Simulation summary

Compound  Space group  Case  Theory  Remark  Result  experiment
rutile-type SiO₂  -  external pressure of 12 GPa  HSE06  -  calculated direct gap E_g,dir 7.865 eV  SiO2 (P42/mnm) at ambient pressure: optical gap 8.75 eV (single crystal, 290 K, optical absorption threshold)
palladium bismuth selenide (Pd₃Bi₂Se₂)  C2/m, no. 12  ε_biax = +2% in the (100) plane, all other strains zero  PET-OMat-S (machine-learned potential)  -  energy relative to the unstrained structure 5.760 meV per atom; mean in-plane stress (negative in compression) 1.903 GPa  -
ordered Mg₀.₂₅Cd₀.₂₅Zn₀.₅S  P3m1, no. 156  (0001) plane strained biaxially by +2%  r²SCAN  -  lattice constant a 4.015 Å; c lattice constant 12.78 Å; ρ_calc 3.685 g cm⁻³; ⟨d_NN⟩ 2.390 Å; min. Zn–1NN distance 2.333 Å; distance from zinc to the furthest atom in its first coordination sphere 2.419 Å  -
Co-Cu-In compound CoCuIn₃  P3m1, no. 156  (112̄0) plane strained biaxially by -1%  PBE  -  density of electronic states g(E) within roughly 0.2 eV on either side of the Fermi level 0.413 states/eV per atom; energy relative to the unstrained structure 1.919 meV per atom; mean in-plane stress (negative in compression) -1.597 GPa  -
lanthanum lutetium aluminum oxide (La₂LuAlO₆)  C2/m, no. 12  uniaxial strain ε = -1.2% along [010]  PET-OMat-S (machine-learned potential)  -  atomic volume 12.8 Å³/atom  -
Ga2Al2Sb3P  P3m1  -  PET-OMat-S (machine-learned potential)  -  atomic volume 27.6 Å³/atom  -
Ta3VO8  P2/m  -2% biaxial strain in the (001) plane  PBE  -  calculated band-gap energy 0.00 eV  -
copper gallium sulfide (CuGaS₂)  P4/mmm, no. 123  -2.4% [001] uniaxial strain, lateral dimensions fixed  LDA  -  density of electronic states g(E) within roughly 0.2 eV on either side of the Fermi level 0.339 states/eV per atom; mean Fermi velocity ⟨v_F⟩ 7.418 10⁵ m/s; energy relative to the unstrained structure 6.943 meV per atom; uniaxial stress σ (positive in tension) -6.477 GPa  -
Al₂BN₃  P6₃mc, no. 186  external pressure of 8 GPa  r²SCAN  -  electron effective mass 0.49 m₀  -
Ti-Pt-Al compound Ti₃PtAl₄  Pm, no. 6  -  PBEsol  -  density of electronic states g(E) within roughly 0.2 eV on either side of the Fermi level 0.678 states/eV per atom  -
bismuth selenide (BiSe)  P6₃mc, no. 186  -  r2SCAN+D4  doubtful  mean Fermi velocity ⟨v_F⟩ 4.484 10⁵ m/s  -
calcium manganese nitride (CaMnN₂)  P6₃/mmc, no. 194  magnetic moments reversed on every other (101̄0) plane  rSCAN  -  total magnetic moment per atom 0.00 μB/atom  -